Q: What does DFT-PBE give for MgCu2-type LuAl2 (remark: without LO-TO splitting)?
A: The highest phonon wavenumber at q = 0 (without LO–TO splitting) is 410 cm^-1.

Task: estimate the DFT (LDA) result for rock-salt aluminum arsenide (Fm-3m, #225) (remark: without LO-TO splitting).
Answer: highest phonon wavenumber at q = 0 (without LO–TO splitting) 194 cm^-1
Measurements on AlAs (zinc blende, F-43m) find a highest zone-centre phonon of 363 cm⁻¹ (Raman).

Task: estimate the DFT-PBE result for H1 I1 Na1 Rb1 (P4mm, #99) (uniaxial strain ε = +2% along [001]) (remark: without LO-TO splitting).
Answer: highest phonon wavenumber at q = 0 (without LO–TO splitting) 735 cm^-1

Q: What does MACE-MPA-0 (machine-learned potential) give for calcite-type ScBO3 (R-3c) (on the lattice of InBO3) (remark: without LO-TO splitting)?
A: The highest phonon wavenumber at q = 0 (without LO–TO splitting) is 1129 cm^-1.

Q: What does DFT-PBE give for MgZn3O4 (I-42m) (-3% biaxial strain in the (100) plane) (remark: without LO-TO splitting)?
A: The highest phonon wavenumber at q = 0 (without LO–TO splitting) is 531 cm^-1.

Task: estimate the DFT-PBEsol result for cadmium metastannate (CdSnO3) (R32, #155) (under biaxial strain of +1.5% in the (0001) plane) (remark: without LO-TO splitting).
Answer: highest phonon wavenumber at q = 0 (without LO–TO splitting) 598 cm^-1

Q: What does PET-OMAD-S (machine-learned potential) give for As1 Mo1 Si1 (P4/nmm, #129) (remark: without LO-TO splitting)?
A: The highest phonon wavenumber at q = 0 (without LO–TO splitting) is 445 cm^-1.

Q: What does SevenNet-l3i5 (machine-learned potential) give for Mg4AsI5 (P-62m) (remark: without LO-TO splitting)?
A: The highest phonon wavenumber at q = 0 (without LO–TO splitting) is 284 cm^-1.